Simulation summary

According to r²SCAN+U+rVV10, CrF2 (space group Pbca) has an atomic volume of 12.1 A^3/atom. Measurements on CrF2 (P21/c) find a volume of 12.96 Å³/atom (diffraction).
According to DFT (PBEsol), CrB-type YbSi (space group Cmcm) has a f-electron excitation energy to the unoccupied bands in the Hubbard-I approximation of 5.8 eV.
According to DFT (r2SCAN), CaSc2Si2 (space group I4/mmm) has a total magnetic moment per atom of 0.00 μB per atom.
At the r²SCAN+rVV10 level, Pd3Si4Br22 (space group P-1) shows an atomic volume of 32.7 A^3/atom.